Simulation summary

orthorhombic CaYScO4 in Pnma
functional: r2SCAN
energy of formation: -3.7 eV/atom

trigonal Cu3NiTe8 in P-3m1
functional: r²SCAN+rVV10
net moment: 0.0 μB/atom

monoclinic Pb2Gd22O35 in P2/m
functional: r2SCAN
energy of formation: -3.5 eV/atom

orthorhombic CuSbSe in Imm2
functional: r2SCAN
density: 5.81 g/cm³
cohesive energy: 3.02 eV/atom
states at Fermi level: 0.503 per eV per atom

rhombohedral Ni10Co5O16 in R-3m
functional: r²SCAN+U
energy above competing phases: 38 meV/atom

tetragonal Ni7Pt4Te in P4/mmm, (001) slab
functional: r2SCAN
adsorption energy of H by r2SCAN: -0.35 eV
adsorption energy of CO by r2SCAN: -1.53 eV
adsorption energy of H less that of CO by r2SCAN: 1.18 eV

monoclinic W3TeS5 in Cm
functional: r²SCAN+rVV10
calculated least direct gap: 0.88 eV

monoclinic Ge4Se7F2 in C2, (001) slab
functional: r²SCAN+rVV10
semilocal ionisation energy: 7.37 eV
semilocal electron affinity: 5.93 eV

tetragonal VW4Ge2Si in I4/mcm, (112) slab
functional: PBEsol
work function: 4.4 eV

Nd3PmPa4O16 in P-4m2
functional: r2SCAN
volume: 14 Å³/atom

cubic MoIn26P27 in F-43m
functional: r²SCAN+rVV10
largest atomic moment: 0.56 μB
magnetisation: 0.00 T
lead of parallel spins over the best other order: -3 meV per magnetic atom

rhombohedral RbGdO2 in R-3m
functional: r2SCAN
bulk modulus: 83 GPa

monoclinic Bi2MoO5Cl2 in C2/m
functional: r²SCAN+rVV10
volume: 17 Å³/atom

monoclinic Li2H4TeO6 in C2/m
functional: r²SCAN+rVV10
energy of formation: -1.4 eV/atom

monoclinic RbTaNb2O8 in C2/c
functional: r²SCAN+rVV10
shear modulus: 40 GPa
Young's modulus: 102 GPa

BaSm2PdO5 in P4/mbm
functional: r2SCAN
volume: 15 Å³/atom
experiment: volume = 14.52 Å³/atom (diffraction)

tetragonal Al2VO4 in P4122
functional: r2SCAN
net moment: 0.0 μB/atom

trigonal Hf3Zr6Pb2C6 in P-31m
functional: r2SCAN
volume: 17 Å³/atom

Pt3Rh6Se16 in P3m1
functional: r²SCAN+rVV10
shear modulus: 36 GPa
Young's modulus: 92 GPa

rhombohedral ZnAlMoO4 in R3m, (10-11) slab
functional: r2SCAN
remark: may be polar
surface energy: 1.8 J/m2

RbLiO in Pnma, interstitial H
functional: the study of a defect in DD-RSH-CAM (with r²SCAN's lattice and size correction)
formation energy of interstitial H⁺ at the valence-band top, from H2 gas, by DD-RSH-CAM: -3.29 eV

orthorhombic In2VO4(AsO4) in Pmc21
functional: r2SCAN
shear modulus: 41 GPa
Young's modulus: 104 GPa

tetragonal Hf2ZrSi2 in P4/mbm, (221) slab
functional: r2SCAN
surface energy: 2.2 J/m2

h-MnInO3 in P63cm
functional: HSE06
calculated least direct gap: 2.49 eV